Computed values

When Br2IK3 (space group No. 139) is calculated with HSE06@PBE, the computed smallest direct gap is 5.012 eV. When CO2 (space group P6222) is calculated with HSE06@PBE, the computed smallest direct gap is 8.777 eV. We ran HSE06@PBE on a 2D form of Ba2GeS4Sn and found that its computed smallest direct gap is 0.832 eV. When C3Si2Zr (space group No. 156) is calculated with HSEsol, the computed smallest direct gap is 0.627 eV. We ran PBE on GeRb2S3 (space group No. 12) (-1% equibiaxial strain in (100)) and found that its computed smallest direct gap is 2.280 eV. When tetragonal strontium acetylide (uniaxial strain ∥ [110]: +1.5%) is calculated with HSE06@PBE, the computed smallest direct gap is 3.752 eV. We ran PBE+U on HgP4 (space group P41212) and found that its computed smallest direct gap is 0.497 eV. As measured, unstrained ZnTe (F-43m) has a band gap of 2.3 eV (bulk). We ran HSE06@PBE on zinc telluride (ZnTe) (space group No. 186) (-2% equibiaxial strain in (0001)) and found that its computed smallest direct gap is 2.245 eV. We ran GW (G0W0 from LDA) on ClCsIRb (space group No. 99) (-2.4% equibiaxial strain in (001)) and found that its computed smallest direct gap is 6.324 eV. Measurements on unstrained SnSe2 (CdI2 type, P-3m1) find a smallest direct gap of 1.97 eV (single crystal, 77 K, allowed direct transitions, optical absorption edge). When CdI2-type stannic selenide (uniaxial strain ∥ [11-20]: +1.5%) is calculated with GW (G0W0 from PBE), the computed smallest direct gap is 1.143 eV. We ran HSE03 on Cu2GaInO4 (space group No. 164) and found that its computed smallest direct gap is 2.521 eV. We ran HSE06 on CsCuH2O2 (space group No. 5) and found that its computed smallest direct gap is 4.529 eV. We ran HSE06 on Al3P2Sb (space group No. 156) (at the lattice parameters of Ga3P2Sb) and found that its computed smallest direct gap is 1.294 eV. Measurements on CdTe (P63mc) find a band gap of 1.47 eV (film, UV-Vis absorption). We ran GLLB-SC on hexagonal cadmium(II) telluride (-1% equibiaxial strain in (0001)) and found that its computed smallest direct gap is 1.488 eV. When half-Heusler HfNiSi is calculated with HSE06, the computed smallest direct gap is 1.617 eV. When YF3 (space group Pm-3m) is calculated with HSEsol, the computed smallest direct gap is 9.710 eV.